Simulation summary

Compound	Symmetry	System	Functional	Remark	Result	experiment
HfZrS3Te	P2/m	niobium incorporated on the hafnium sublattice (4-fold site), substituted fraction x = 1/4	rVV10	doubtful	net spin moment of the cell 0.269 μB; largest spin moment on one atom 0.176 μB	-
(1 1 0) wurtzite-stannite Li2CdGeS4 surface	-	10.2 Å thick layer	TASK	-	ionization potential 6.15 eV	-
GaB2P3	Imm2	-	SevenNet-l3i5 (machine-learned potential)	-	volume 13.8 Å³ per atom	-
antiperovskite Ca3SnO	Pm-3m	-	AM05	-	volume 22.0 Å³ per atom	volume = 22.59 Å³/atom (diffraction)